Simulation summary

| Compound | Space group | System | observed | Functional | Remark | Result |
|---|---|---|---|---|---|---|
| orthorhombic PbGe3Si6 | #44 | - | - | PBEsol | without LO-TO splitting | highest phonon wavenumber at q = 0 (without LO–TO splitting) 467 1/cm |
| cubic MgScYAl | #216 | - | - | PET-OMAD-S (machine-learned potential) | without LO-TO splitting | highest phonon wavenumber at q = 0 (without LO–TO splitting) 257 1/cm |
| orthorhombic Mn2RhB2 | #65 | +4.5% shear strain between [010] and [001] | - | LDA | - | DOS within ~0.2 eV of E_F 0.938 states/eV per atom; spin polarisation near the Fermi level 6.72 %; largest local spin magnetic moment μ_spin 2.141 μ_B |
| PbBi2S4 | R-3m | - | PbBi2S4 (Pnma): volume = 25.19 Å³/atom (diffraction) | r²SCAN+rVV10+SOC | - | cell volume per atom 26.0 A^3/atom |
| tetragonal AgCuCdPbSe4 | #82 | - | - | PET-OMat-S (machine-learned potential) | - | cell volume per atom 27.9 A^3/atom |
| monoclinic Zn2Y2Cu2As3P | #8 | - | - | PET-OMAD-S (machine-learned potential) | without LO-TO splitting | highest phonon wavenumber at q = 0 (without LO–TO splitting) 292 1/cm |
| orthorhombic MgZrCo | #63 | at 6 GPa | - | HSE06 | - | cell volume per atom 17.0 A^3/atom |
| tetragonal SrCoCu2O4 | #123 | - | - | r²SCAN | doubtful: the cell isn't fully relaxed | formation energy per atom -1.38 eV/atom |
| MgZn2SeTe2 | P3m1 | - | - | PBEsol | - | calculated electronic band gap 0.71 eV |
| tetragonal Cs2SnCl4I2 | #139 | - | - | PET-OMAD-S (machine-learned potential) | - | cell volume per atom 34.9 A^3/atom |
| monoclinic Ba2O2Te | #12 | - | - | MACE-MPA-0 (machine-learned potential) | - | frequency of the lowest Γ-point optical mode (negative values denote imaginary frequencies) 64.12 1/cm |
| rhombohedral LiAgPb2Br6 | #146 | - | - | SCAN | - | average electron effective mass 1.09 mₑ |